Within PBEsol, Nb2Ru [Fmmm, #69] (remark: doubtful: it relaxed to a cell whose proportions differ from the given one's by over 8%) is found to have a V/N of 16 Å³ per atom.

Ca3In2O6 [I4/mmm, #139] was studied in PBEsol, where its V/N equals 14 Å³ per atom.

AgCuAl2 [I-4m2, #119] was studied in PET-OMat-S (machine-learned potential), where its V/N equals 15 Å³ per atom.

GeSi5C5Sn [P3m1, #156] ((0001) biaxial strain, ε = +1.6%) was studied in PBEsol, where its V/N equals 13 Å³ per atom.

Within r2SCAN, Pt3Ru3GeSi2 [P-62m, #189] is found to have a V/N of 14 Å³ per atom.

Mg3Sc3Rh2 [P-62m] was studied in PET-OMat-S (machine-learned potential), where its V/N equals 20 Å³ per atom.

Experimentally, unstrained SrZnO2 (Pnma) has a volume of 13.90 Å³/atom (diffraction). Within vdW-DF, SrZnO2 [R-3m, #166] ((10-10) biaxial strain, ε = -1%) is found to have a V/N of 20 Å³ per atom.

Nb2PdPt5 [C222, #21] was studied in r2SCAN, where its V/N equals 16 Å³ per atom.

K2HfTaO6 [Fm-3m] was studied in PBEsol, where its V/N equals 13 Å³ per atom.

Ga4AlN4As [I-4m2, #119] was studied in HSE06, where its V/N equals 13 Å³ per atom.

Within PBEsol, RbTlCuAuI4 [C2, #5] (uniaxial [100] strain of -0.5%) is found to have a V/N of 37 Å³ per atom.

Si2CSn [Fmm2] was studied in HSE06, where its V/N equals 19 Å³ per atom.

MoFeCoPb [F-43m, #216] was studied in r2SCAN, where its V/N equals 15 Å³ per atom.

Within PBEsol, MgGaAlS2Te2 [P1, #1] is found to have a V/N of 27 Å³ per atom.

Within PBEsol, Ti6GeSi2 [P-62m, #189] is found to have a V/N of 16 Å³ per atom.

Na3TaSe4 [I-42m] was studied in PET-MAD-S 1.6+D3(BJ) (machine-learned potential), where its V/N equals 31 Å³ per atom.